{"compound": "LaCo5H3 (lanthanum cobalt hydride)", "space_group": "Amm2", "method": "r2SCAN", "E_form [eV/atom]": -0.05}
{"compound": "scheelite-type ZrSiO4", "method": "HSE06", "calculated electronic band gap [eV]": 5.98, "experiment": "ZrSiO4 (I41/amd): band gap = 7.1 eV (estimate from synchrotron-excited luminescence spectra)"}